Calculated properties

- Ga2Cu3Pd3 (Pmmm): DFT (PBEsol) computed band gap 0.0 eV
- hexagonal WC (P-6m2), +2.4% uniaxial strain along [1-100]: DFT (PBEsol) computed band gap 0.0 eV; vs observed: unstrained WC (P-6m2): band gap = 0 eV (a metal, no gap)
- CdSiP2 (I-42d): HSE06 hybrid DFT computed band gap 2.0 eV; vs observed: band gap = 2.2 eV (chalcopyrite, 0 K)
- selenium (Pm-3m), pressurized to 1.5 GPa: r²SCAN-L computed band gap 0.0 eV; vs observed: Se (hexagonal selenium, P3121) at ambient pressure: band gap = 1.8 eV (quoted experimental value)